{"compound": "Pt1 Te4 Ti1", "space_group": "#164", "method": "LDA", "density of states within about 0.4 eV of the Fermi energy [states/eV per atom]": 0.546}
{"compound": "Ga4PAs3", "space_group": "P3m1", "system": "neutral P-on-Ga antisite (site 7 of 8), 48-atom cell, from the pure elements", "method": "r²SCAN+D3(BJ)", "remark": "doubtful: it includes the strain energy of another functional's geometry", "formation enthalpy [eV]": 2.80}
{"compound": "ordered Ga0.25Al0.75P0.75Sb0.25", "space_group": "#160", "method": "LDA", "computed maximum gap around the Fermi energy [eV]": 0.516, "computed energy gap between occupied and unoccupied states [eV]": 0.516}
{"compound": "Ba4SrAu", "space_group": "P21/m", "system": "(010) surface, 16.7 Å film", "method": "HSE06", "remark": "doubtful: it includes the strain energy of another functional's geometry", "surface energy [J/m2]": 0.30}
{"compound": "MgRh3B", "space_group": "Amm2", "system": "neutral Mg-on-Rh antisite (14-fold site), 30-atom cell", "method": "WC", "density of states within about 0.4 eV of the Fermi energy [states/eV per atom]": 0.614}
{"compound": "Ag3 Ba1 In4", "space_group": "#123", "system": "V_Ag^0 (5-fold site), 32-atom supercell", "method": "r2SCAN", "mean outward displacement of first-shell atoms from the defect site [Å]": -0.017, "displacement d_max of the most displaced host atom [Å]": 0.335}
{"compound": "Ag14InSn", "space_group": "P4/mmm", "system": "neutral O interstitial, 32-atom cell, from the pure elements", "method": "PBEsol", "formation enthalpy [eV]": -0.01}
{"compound": "Ba2 Cu3 O5", "space_group": "#65", "method": "HSE06", "remark": "doubtful: it includes the strain energy of another functional's geometry", "ΔEf [eV atom⁻¹]": -1.34}
{"compound": "TiAu2Al", "space_group": "Fm-3m", "system": "(110) surface, 11.3 Å film", "method": "r2SCAN", "computed band gap Eg [eV]": 0.00}
{"compound": "Ir6 Sc5 Sn1", "space_group": "#12", "system": "Ti_Sc (site 2 of 3), site fraction 1/10", "method": "rev-vdW-DF2", "remark": "doubtful: it includes the strain energy of another functional's geometry", "energy of substitution [eV]": 0.56}
{"compound": "Ga1 In5 S3 Se3", "space_group": "#8", "method": "r²SCAN+D3(BJ)-ATM", "conduction-band effective mass [mₑ]": 0.16}
{"compound": "ordered Hg0.125Zn0.875S", "space_group": "#8", "system": "Cu_i^0, 32-atom cell, chemical potentials of the pure elements", "method": "r2SCAN", "formation enthalpy [eV]": 2.27}
{"compound": "In1 Sb1 Te2", "space_group": "#160", "system": "As_Te (site 1 of 2), site fraction 1/14", "method": "LAK", "remark": "doubtful: it includes the strain energy of another functional's geometry", "energy of substitution [eV]": 0.88}
{"compound": "Cd4FeOSe4", "space_group": "I-4", "system": "(100) surface, 4.5 Å film", "method": "r²SCAN+rVV10", "magnetic moment [μ_B/atom]": 0.40}
{"compound": "herzenbergite (stannous sulfide)", "system": "Br_S, site fraction 1/16", "method": "HSE06", "remark": "doubtful: it includes the strain energy of another functional's geometry", "energy of substitution [eV]": 0.72}
{"compound": "B2PAs", "space_group": "I-42d", "method": "HSE06", "average volume per atom [Å3/atom]": 12.5}
{"compound": "Eu1 Ge3 Pd1", "space_group": "#107", "system": "(1 0 0) surface, t_film = 8.9 Å", "method": "r2SCAN", "density of states within about 0.2 eV of the Fermi energy [states/eV per atom]": 0.657, "highest spin magnetic moment among all atomic sites [μB]": 6.870}
{"compound": "C14 Laves phase ScTc2", "system": "(10-10) surface, t_film = 13.5 Å", "method": "PBEsol", "computed band gap Eg [eV]": 0.00, "expt.": "bulk ScTc2 (P63/mmc): band gap 0 eV (a metal, no gap)"}
{"compound": "Cd2 Mg1 S3", "space_group": "#71", "system": "(0 0 1) surface, t_film = 11.3 Å", "method": "HSE06", "computed minimum direct band gap [eV]": 1.451}
{"compound": "CaPd2Au4", "space_group": "I4/mmm", "system": "Cd substituting for Pd, 1 in 8", "method": "r2SCAN", "density of states within about 0.4 eV of the Fermi energy [states/eV per atom]": 0.287}
{"compound": "Fe1 Li1 O3", "space_group": "#1", "system": "Mn_Fe (site 2 of 2), site fraction 1/6", "method": "r2SCAN", "remark": "not the ground state", "energy of substitution [eV]": -1.20}
{"compound": "ordered CoTeCl0.5Br0.5", "space_group": "#25", "method": "HSE06", "remark": "doubtful: it includes the strain energy of another functional's geometry", "ΔEf [eV atom⁻¹]": -0.42}
{"compound": "diphosphorus triselenide", "space_group": "#12", "method": "r²SCAN+D3(BJ)", "average volume per atom [Å3/atom]": 22.5}
{"compound": "Cd3 Se2 Te1", "space_group": "#9", "system": "(0 1 0) surface, t_film = 3.8 Å", "method": "r2SCAN", "computed minimum direct band gap [eV]": 2.116}
{"compound": "Ba1 Ni3 P2", "space_group": "#12", "method": "SevenNet-0 (machine-learned potential)", "incompressibility [GPa]": 95}
{"compound": "Ta3AlC2", "space_group": "P63/mmc", "system": "Hf substituting for Ta (3-fold site), 1 in 24", "method": "PET-OMAD-S (machine-learned potential)", "energy of substitution [eV]": -0.38}
{"compound": "Nb4 Ta2 W1", "space_group": "#12", "method": "r2SCAN", "average nearest-neighbor distance around Nb (CN = 8) [Å]": 2.842, "average nearest-neighbor distance around Ta (CN = 8) [Å]": 2.854}
{"compound": "NbPtCu", "system": "(11-20) film, about 9 Å thick, with Ni for the outermost Cu", "method": "r2SCAN", "density of states within about 0.2 eV of the Fermi energy [states/eV per atom]": 0.819}
{"compound": "La6Sn2Te3S", "space_group": "P-1", "system": "K substituting for La (next to 2 S, 1 Sn and 3 Te), 1 in 18", "method": "HSE06", "remark": "doubtful: it includes the strain energy of another functional's geometry", "energy of substitution [eV]": 1.20}
{"compound": "Ni4 Pt3", "space_group": "#71", "method": "BEEF-vdW", "computed band gap Eg [eV]": 0.00}
{"compound": "Hf1 Pt2 Si2", "space_group": "#139", "method": "r2SCAN", "unit-cell parameter a [Å]": 4.002, "length of lattice vector c [Å]": 9.943, "crystallographic density Dx [g/cm^3]": 13.03, "average nearest-neighbor distance [Å]": 2.471, "shortest interatomic distance [Å]": 2.231}
{"compound": "Au1 In1 Sn1", "space_group": "#12", "method": "r²SCAN+SOC", "density of states within about 0.4 eV of the Fermi energy [states/eV per atom]": 0.420}